| Formula | Space group | measured | Functional | Theoretical band gap [eV] |
|---|---|---|---|---|
| YSbO4 | No. 15 | - | DFT-HSE06 | 4.13 |
| titanium silver carbide (Ti3Ag3C2) | No. 166 | - | DFT-r2SCAN | 0.00 |
| copper mercury gallium telluride (CuHg2GaTe4) | No. 82 | - | DFT-HSE06 | 0.61 |
| MnRh2O4 | Fd-3m | - | DFT-HSE06 | 2.72 |
| Ac3Sb2S2 | No. 199 | - | DFT-r2SCAN | 0.00 |
| Sr2HfZrSe2S4 | No. 11 | - | r2SCANh | 1.24 |
| LuMn3B2 | P6/mmm | - | DFT-r2SCAN | 0.00 |
| LiAlGeSi6As2 | No. 156 | - | DFT-HSE06 | 0.38 |
| Ag2ZnSnS4 | Pc | - | DFT-HSE06 | 1.77 |
| HfMo2O8 | P213 | - | DFT-r2SCAN | 3.97 |
| La2O3 | R-3c | La2O3 (P-3m1): band gap 5.4 eV (single crystal, optical absorption edge) | DFT-HSE06 | 5.21 |
| tin tungsten oxide (Sn4WO11) | No. 14 | - | DFT-HSE06 | 3.65 |